CrAs (100) surface (space group No. 62), 5.6-Å-thick slab | PBEsol (remark: doubtful: the cells may differ in a second way, such as a distortion that only some of them made, so their differences needn't come from the stated change) | net moment 1.2 μB per atom
MnCuZn2 (110) surface (space group No. 123), 7.7-Å-thick slab | PBEsol | net moment 0.8 μB per atom
LiMgPdSn-type RuFeCoSi | PBE | net moment 1.1 μB per atom [observed: saturation moment per atom 1.2 μB (5 K, isothermal magnetisation)]
gupeiite (Fe3Si) | BLYP | net moment 1.2 μB per atom [observed: saturation moment per atom 1.2 μB (DO3, extrapolated to 0 K)]
ordered CrCl1.5Br1.5, 2D form | PBE | net moment 0.8 μB per atom
CrNbS4 (space group Cm), sheet, 1 layer | PBE+D3(BJ) | net moment 0.2 μB per atom
Mo4CoPtNi2 (space group No. 123) | r2SCAN | net moment 0.2 μB per atom
ReFe3 (0001) surface (space group No. 194), 6.1-Å-thick slab | PBE (remark: doubtful) | net moment 0.9 μB per atom
Fe2CoNi (001) surface (space group No. 63), 8.1-Å-thick slab | PBEsol | net moment 2.0 μB per atom
FeRh, (110) film, about 11 Å thick, with Zr for the outermost Fe | PBEsol | net moment 1.2 μB per atom
alabandite (MnS) | revPBE (remark: not the ground state) | net moment 2.3 μB per atom
NbTaV2O8 (space group No. 6) | PBE | net moment 0.3 μB per atom
MnSiSb2 (space group No. 156) | LDA | net moment 0.9 μB per atom
HfTa2TiO8 (space group No. 35) | PBE | net moment 0.2 μB per atom
MnCrAl2O4Cl4 (space group No. 42) | vdW-DF-cx | net moment 0.6 μB per atom
awaruite (Ni3Fe) | PBE | net moment 1.2 μB per atom [observed: saturation moment per atom 1.2 μB (Cu3Au type, ordered, approximate)]
CdNi3O4, sheet | PBE | net moment 0.4 μB per atom
LiCrPBr (space group No. 156) | r2SCAN | net moment 0.8 μB per atom
RuCoPtNi (space group No. 99) | PBEsol (remark: doubtful) | net moment 0.3 μB per atom
NiAs-type CrSb (space group P63/mmc), (11-20) surface, 6.0 Å film | PBE | net moment 1.5 μB per atom
Fe3Au5 (space group P2/m) | LDA (VWN) | net moment 1.1 μB per atom
CoSnCl6 (space group No. 146) | LDA | net moment 0.4 μB per atom
ZrWC2, slab model of the (11-20) surface, ~9 Å thick, indexed on the ordered crystal's axes, outermost W replaced by V | PBE | net moment 0.1 μB per atom
Ni (space group No. 225) | LDA | net moment 0.6 μB per atom [observed: saturation moment per atom 0.606 μB (fcc, 0 K)]